Simulation summary

DFT-PBEsol run on Hg2SnGeAs3P (P1) finished: cell volume per atom = 25.8 Å^3/atom
DFT-HSE06 run on AgAt (F-43m) finished: cell volume per atom = 39.3 Å^3/atom
DFT (LDA) run on Ru5Pt (P-62m, no. 189) finished: cell volume per atom = 13.3 Å^3/atom
DFT-r2SCAN run on Au2AgCu (P4/mmm, no. 123) finished: cell volume per atom = 15.9 Å^3/atom
DFT-HSE06 run on TiS (P6_3/mmc, no. 194), (10-10) biaxial strain, ε = -2.4% finished: cell volume per atom = 14.1 Å^3/atom [experiment: unstrained TiS (P63/mmc): volume 15.18 Å³/atom (diffraction)]
DFT-r2SCAN run on ordered BaS0.2Se0.8 (Immm, no. 71), uniaxial strain ∥ [010]: +1.6% finished: cell volume per atom = 36.4 Å^3/atom
PET-MAD-S 1.6+D3(BJ) (machine-learned potential) run on Ga3Al4P7 (R3m, no. 160) finished: cell volume per atom = 20.1 Å^3/atom
SevenNet-0 (machine-learned potential) run on K2TiRuO6 (Fm-3m) finished: cell volume per atom = 12.2 Å^3/atom
CHGNet 0.3.0 (machine-learned potential) run on Al4AsS3 (I4/mmm, no. 139), uniaxial strain ∥ [001]: +2.4% finished: cell volume per atom = 19.0 Å^3/atom
MACE-MPA-0 (machine-learned potential) run on TiPdNiSi (F-43m, no. 216) finished: cell volume per atom = 13.5 Å^3/atom
DFT (LDA) run on TiRh2 (Cmmm, no. 65) finished: cell volume per atom = 13.7 Å^3/atom
DFT-r2SCAN run on CdMgZnSSe2 (Cc) finished: cell volume per atom = 24.7 Å^3/atom